Computed values

| Compound | Space group | Case | Method | Remark | Result | observed |
|---|---|---|---|---|---|---|
| CsCl-type RuV | - | - | AM05 | - | density of states within about 0.4 eV of the Fermi level 1.669 states/eV per atom | - |
| CSn5 | P-6m2 | - | LDA | - | density of states within about 0.4 eV of the Fermi level 0.325 states/eV per atom | - |
| InNiSb | F-43m | - | r²SCAN | - | density of states within about 0.4 eV of the Fermi level 0.384 states/eV per atom | - |
| AgMgO6SSe | Cm | - | LDA | - | density of states within about 0.4 eV of the Fermi level 0.276 states/eV per atom | - |
| PbPt2Sn | P-6m2 | - | WC | - | density of states within about 0.4 eV of the Fermi level 0.433 states/eV per atom; highest zone-centre vibration of the computed cell 183.8 cm⁻¹ | - |
| Ru2CuAl9 | P-3m1 | - | HSE12s | - | density of states within about 0.4 eV of the Fermi level 0.270 states/eV per atom | - |
| ordered Au2AgZn0.5Cd0.5 | I4/mmm | - | WC | - | density of states within about 0.4 eV of the Fermi level 0.291 states/eV per atom | - |
| CaP2Ru2 | Fmmm | - | LDA | - | density of states within about 0.4 eV of the Fermi level 0.326 states/eV per atom | - |
| PS2Zr2 | C2/m | - | r²SCAN | - | density of states within about 0.4 eV of the Fermi level 0.323 states/eV per atom | - |
| CaEu3Sn8 | P-3m1 | - | HISS | doubtful: it relaxed to a cell whose proportions differ from the given one's by over 8% | density of states within about 0.4 eV of the Fermi level 0.091 states/eV per atom; spin polarisation near the Fermi level 22.30 %; largest spin moment on one atom 7.008 μB; energy of mixing from CaSn2 and EuSn2 in the P-3m1 structure -0.654 meV/atom | - |
| Ta3NbV6Al2 | R3m | - | BEEF-vdW | - | density of states within about 0.4 eV of the Fermi level 1.126 states/eV per atom; energy of mixing from Nb2V3Al and Ta2V3Al in the R-3m structure 0.168 meV/atom | - |
| HgPb2Sn3Te6 | Cm | - | r²SCAN+SOC | - | density of states within about 0.4 eV of the Fermi level 0.299 states/eV per atom | - |
| gamma′-AlNi3 | - | - | LDA | - | density of states within about 0.4 eV of the Fermi level 1.054 states/eV per atom; spin polarisation near the Fermi level -17.10 %; largest spin moment on one atom 0.159 μB | ordered moment 0.075 μB (cubic Cu3Au type (L1_2), for Ni, magnetisation) |
| Al3GaN2As2 | Cmm2 | - | HSE06 | - | density of states within about 0.4 eV of the Fermi level 0.103 states/eV per atom | - |
| Fe2InPb | Imm2 | - | r²SCAN+rVV10 | - | density of states within about 0.4 eV of the Fermi level 0.506 states/eV per atom; spin polarisation near the Fermi level -24.75 %; largest spin moment on one atom 2.737 μB | - |
| Au3Ba2O6Sr | C2/m | - | HSE03 | doubtful: the run may have ended in a false, metastable or unconverged electronic or spin state | density of states within about 0.4 eV of the Fermi level 0.859 states/eV per atom; energy of mixing from BaAuO2 and SrAuO2 in the R-3m structure -0.651 meV/atom | - |
| Hf2Sb3Sn | P-4m2 | - | r²SCAN | - | density of states within about 0.4 eV of the Fermi level 0.327 states/eV per atom | - |
| Nb10PbSi | C2/m | - | BEEF-vdW | - | density of states within about 0.4 eV of the Fermi level 0.923 states/eV per atom | - |
| SrCaRu2Si2 | P4mm | - | PBEsol | - | density of states within about 0.4 eV of the Fermi level 0.447 states/eV per atom; highest zone-centre vibration of the computed cell 388.2 cm⁻¹ | - |
| Hf2Zr3NbN6 | P-6m2 | - | r²SCAN | - | density of states within about 0.4 eV of the Fermi level 0.282 states/eV per atom | - |
| Pt5Rh | P4/mmm | - | vdW-DF3-opt2 | - | density of states within about 0.4 eV of the Fermi level 1.558 states/eV per atom | - |
| NbS8Sn3 | P-3m1 | at p = 2 GPa | rVV10 | - | density of states within about 0.4 eV of the Fermi level 0.325 states/eV per atom | - |
| CoNiSc2Zn2Zr2 | I4mm | - | LDA+SOC | - | density of states within about 0.4 eV of the Fermi level 0.844 states/eV per atom | - |
| MgNi2AsP | Fmm2 | - | optB86b-vdW | - | density of states within about 0.4 eV of the Fermi level 0.464 states/eV per atom | - |